Formula, Space group, Case, experiment, Theory, E_f [eV/atom]
hexagonal Cd2La, P6/mmm, -, -, r2SCAN meta-GGA, -0.4
tetragonal YCa3O4, I4/mmm, -, -, GGA-PBEsol, -3.0
KAu8Ga14, I4/mmm, -, -, r²SCAN+rVV10, -0.2
rhombohedral Cu5Li2S5, R3m, -, -, r2SCAN meta-GGA, -0.6
YNiO3, P21/c, -, -, r²SCAN+U, -2.5
cubic ordered RuGa0.5Al0.5, Fm-3m, -, -, r²SCAN+rVV10, -0.5
monoclinic ZrBe2Sr4Si3O14, Cm, -, -, r2SCAN meta-GGA, -3.2
monoclinic Cd3Cs4Te7, Cm, -, -, r²SCAN+rVV10, -0.8
trigonal ZnCa4Si7, P3m1, -, -, r2SCAN meta-GGA, -0.4
tetragonal InHg2AgS4, I-42m, -, -, r2SCAN meta-GGA, -0.4
orthorhombic Zn5Nd2Ge4, Amm2, -, -, r2SCAN meta-GGA, -0.4
Zn3NiTi2O9, P3c1, -, -, r2SCAN meta-GGA, -2.1
tetragonal strontium tungsten oxide, I4_1/amd, -, SrWO4 (I41/a): formation enthalpy = -398.3 kcal/mol (298 K), r2SCAN meta-GGA, -2.8
orthorhombic Ga8Ir4Si, Cmce, -, -, r2SCAN meta-GGA, -0.5
orthorhombic tristrontium tungstate, Pnma, -, -, r²SCAN+U, -3.0
Sc3BeB5, P-62m, -, -, r2SCAN meta-GGA, -0.7
tetragonal Co2CaAs2, I4/mmm, -, -, r2SCAN meta-GGA, -0.6
monoclinic Ba5B4O10F2, C2/c, -, -, r2SCAN meta-GGA, -3.2
trigonal Cd6Nd2O9, P-31m, -, -, r2SCAN meta-GGA, -1.8
Heusler FeRu2Si, -, -, -, r2SCAN meta-GGA, -0.5
tetragonal HgMg2Te3, I-4m2, -, -, r²SCAN+rVV10, -0.7
rhombohedral Bi3SnSb6, R3m, -, -, r²SCAN+rVV10, 0.0
tetragonal Mg2Ca, I4/mmm, -, "Mg2Ca (C14, P63/mmc): formation enthalpy = -39.7 kJ/mol", r2SCAN meta-GGA, -0.1
rhombohedral MoNCl, R3m, -, -, HSE06+D3, -0.2
orthorhombic tin(IV) oxide, Pnma, no spin, "SnO2 (rutile, P42/mnm): formation enthalpy = -138.8 kcal/mol, or -2.006 eV/atom", PBE0, -1.6
monoclinic ThRb2Se3, C2/m, -, -, r²SCAN+rVV10, -1.8
tetragonal Be3MgSe4, I-42m, -, -, r²SCAN+rVV10, -1.0
rhombohedral tungsten(IV) sulfide, -, -, WS2 (P63/mmc): formation enthalpy = -259.4 kJ/mol (thermochemical tables), r²SCAN+rVV10, -0.9
monoclinic ZrK2Sb2Se6, C2/m, -, -, r²SCAN+rVV10, -1.0
tetragonal Bi6LaSr7Br2, P4/mmm, -, -, r²SCAN+rVV10, -1.3
trigonal In3Li2Ge3, P3m1, -, -, r2SCAN meta-GGA, -0.2
triclinic CaSr3B8O16, P-1, -, -, r2SCAN meta-GGA, -2.9